{"compound": "Ti3La4O12", "space_group": "No. 148", "system": "-1.2% (11-20) biaxial strain", "expt.": "unstrained Ti3La4O12 (R-3): band gap 3.9 eV (powder, diffuse reflectance)", "method": "AM05+U", "calculated direct band gap [eV]": 3.173}
{"compound": "Ga3AlN4", "space_group": "P-43m", "system": "+2.4% biaxial strain in the (001) plane", "expt.": "Ga3AlN4 (alloy, P63mc): band gap 3.95 eV (film, 106 nm, 300 K, spectroscopic ellipsometry)", "method": "WC", "calculated direct band gap [eV]": 2.142}
{"compound": "Ga2GeSe", "space_group": "No. 122", "system": "with the lattice vectors of Ga2GeS", "method": "BEEF-vdW", "calculated direct band gap [eV]": 0.406}
{"compound": "3C-silicon carbide", "space_group": "No. 216", "expt.": "smallest direct gap 6.0 eV (cubic, 300 K)", "method": "HISS", "calculated direct band gap [eV]": 6.453}
{"compound": "Ga7P5Sb2", "space_group": "R3m", "method": "r2SCAN meta-GGA", "calculated direct band gap [eV]": 0.145}
{"compound": "AlBAs2", "space_group": "No. 115", "system": "-2% (100) biaxial strain", "method": "HSE12s", "calculated direct band gap [eV]": 0.912}
{"compound": "HfLaNaO4", "space_group": "No. 129", "method": "DD-r2SCANH", "calculated direct band gap [eV]": 6.187}
{"compound": "Pb4S3Te", "space_group": "C2/m", "method": "HSE06 hybrid DFT", "calculated direct band gap [eV]": 1.006}
{"compound": "Zn2HgCdTe4", "space_group": "No. 8", "method": "HSE06 hybrid DFT", "calculated direct band gap [eV]": 1.232}
{"compound": "scandium dioxide", "space_group": "No. 12", "method": "BLYP", "calculated direct band gap [eV]": 3.311}
{"compound": "AgFr2AsCl6", "space_group": "No. 225", "system": "-2.4% (001) biaxial strain", "method": "r2SCAN+rVV10", "calculated direct band gap [eV]": 2.474}
{"compound": "Ga2SeTe2", "space_group": "No. 9", "expt.": "Ga2SeTe2 (defect zincblende with ordered vacancy planes, F-43m): band gap 1.22 eV (optical transmission and reflectance)", "method": "evGW0@r2SCAN", "calculated direct band gap [eV]": 2.327}
{"compound": "HgSr2O3", "space_group": "No. 166", "method": "DSH", "calculated direct band gap [eV]": 5.043}
{"compound": "InBa2PO6", "space_group": "No. 225", "method": "DFT (PBEsol)", "calculated direct band gap [eV]": 0.612}
{"compound": "GaInKNaF6", "space_group": "No. 216", "system": "strained +4.5% in shear between [001] and [110]", "method": "M06-SX", "calculated direct band gap [eV]": 5.489, "E_strained − E_unstrained [meV atom⁻¹]": 1.913, "shear stress [GPa]": 0.937}
{"compound": "SiSn", "space_group": "No. 187", "system": "+0.8% (0001) biaxial strain", "method": "B3PW91", "calculated direct band gap [eV]": 0.955, "E_strained − E_unstrained [meV atom⁻¹]": 1.508, "⟨σ∥⟩ (tension positive) [GPa]": 1.215}
{"compound": "LiSrAs", "space_group": "P4/nmm", "method": "DFT-LDA", "calculated direct band gap [eV]": 0.589}
{"compound": "TlSbTeO6", "space_group": "No. 149", "method": "DFT-LDA", "calculated direct band gap [eV]": 1.600}
{"compound": "CaO2", "space_group": "C2/c", "system": "-4.5% biaxial strain in the (001) plane, other dimensions held", "method": "DFT (PBEsol)", "calculated direct band gap [eV]": 3.041}
{"compound": "indium oxide", "space_group": "No. 12", "expt.": "In2O3 (Ia-3): band gap 2.6 eV", "method": "DFT-LDA", "calculated direct band gap [eV]": 0.901}
{"compound": "Zn3Mg3S2Te4", "space_group": "No. 156", "method": "r2SCAN meta-GGA", "calculated direct band gap [eV]": 1.034}
{"compound": "coesite (silica)", "expt.": "SiO2 (P42/mnm): optical gap 8.75 eV (single crystal, 290 K, optical absorption threshold)", "method": "B3LYP", "calculated direct band gap [eV]": 8.243}
{"compound": "ZrHfS4", "space_group": "No. 10", "system": "-2.4% (001) biaxial strain", "method": "r2SCANh", "calculated direct band gap [eV]": 1.733}
{"compound": "Mg2Hg2Se3Te", "space_group": "No. 115", "system": "+1.6% biaxial strain in (100), no Poisson relaxation", "method": "r2SCANh", "calculated direct band gap [eV]": 0.959}